crystal, symmetry, case, measured, functional, remark, result
FeB-type TiSi, Pnma, -, "a = 6.55, b = 3.64, c = 4.99 Å (published cell of synthetic TiSi, on the paper's own axes), density = 4.34 g/cm³ (FeB type)", r2SCAN, -, a-axis lattice constant 6.509 angstrom; b 3.634 angstrom; cell parameter along the c axis 4.991 angstrom; crystal density 4.273 g/cm3; mean nearest-neighbour (NN) spacing 2.477 angstrom; shortest interatomic contact 2.390 angstrom
Hf2ZrCN2, P-3m1, "neutral Zr monovacancy (V(Zr)), simulation box of 24 atoms", -, PBEsol, -, density of electronic states g(E) within roughly 0.4 eV on either side of the Fermi level 0.179 states/eV per atom
CdZn5S4TeSe, Cm, -, -, PBE+D3(BJ), -, me* 0.14 m₀
GeO2, -, "(001)-oriented film, approximately 9 Å thick", -, HSE06, -, computed Eg^dir 3.567 eV
zinc blende SiGe(110), F-43m, H-capped slab of thickness 4.0 Å, -, PBE, -, ionization potential 5.04 eV
Au2Cu3(001), C2/m, 16.7 Å thick film, Cu0.6Au0.4 (alloy): mean surface energy = 0.93 J/m² (1123 K), PBEsol, -, surface energy 1.40 J/m²
Ni(110), -, 9.9 Å thick film, Ni (Fm-3m): mean surface energy = 2.28 J/m² (crystal-vapor), PBE, -, surface energy 2.25 J/m²
tetragonal LaOCl(100), P4/nmm, 8.1 Å thick film, -, PBEsol, -, mean nearest-neighbour (NN) spacing 2.523 angstrom; film thickness t from the outermost nuclear positions 6.185 angstrom; shortest interatomic contact 2.249 angstrom
SnO2, P3221, -, "SnO2 (rutile, P42/mnm): band gap = 3.54 eV (298 K, direct)", PBEsol+D3, -, computed Eg^dir 1.813 eV
LiMoC2, R-3m, -, -, LDA, doubtful: it includes the strain energy of another functional's geometry, enthalpy of formation 0.61 eV/atom
WCrN2, R3, -, -, PET-OMat-S (machine-learned potential), -, atomic volume 9.3 A^3/atom
thortveitite (Sc2Si2O7), C2/m, -, volume = 11.47 Å³/atom (diffraction), PBE, -, atomic volume 11.8 A^3/atom
Hf2ZrSe6, -, nanosheet, -, PBE, -, electron affinity χ 5.10 eV
Ti3Co2NiSi3(110), Amm2, 3.5 Å thick film, -, r2SCAN, -, workfunction 3.90 eV
Ta2NbGe4Si2, C222, -, -, PET-OMat-S (machine-learned potential), -, atomic volume 15.9 A^3/atom
rhombohedral Sb(10-11), R-3m, 14.4 Å thick film, bulk Sb (amorphous): band gap = 0.1 eV, PBEsol, -, computed band gap 0.00 eV
Ge3Si3N8, Pm, "neutral N vacancy (site 1 of 8), 28-atom cell, from the pure elements", -, PBE, doubtful, energy of formation 3.06 eV
WP, I41md, "S substituting for P (S(P)), 1 of 18 replaced", -, PBEsol, -, ΔE_sub 0.86 eV
HfZrTi2N4, R-3m, "(11-20) surface, 6.3 Å film", -, PBE, -, workfunction 3.13 eV
Hg2STe(11-20), R3m, 6.6 Å thick film, -, LDA, -, electron affinity χ 4.76 eV
KI(110), Pm-3m, 15.4 Å thick film, KI (Fm-3m): ionisation energy = 7.3 eV (photoemission threshold), PBE, -, ionization potential 5.03 eV
SnGeSi4, Imm2, -, -, PET-OMAD-S (machine-learned potential), -, bulk modulus B 73 GPa
NiZnAl2(100), P21/m, 6.2 Å thick film, -, BLYP, -, workfunction 3.28 eV
Pd(111), -, 13.4 Å thick film, -, PW91, -, density of electronic states g(E) within roughly 0.2 eV on either side of the Fermi level 2.157 states/eV per atom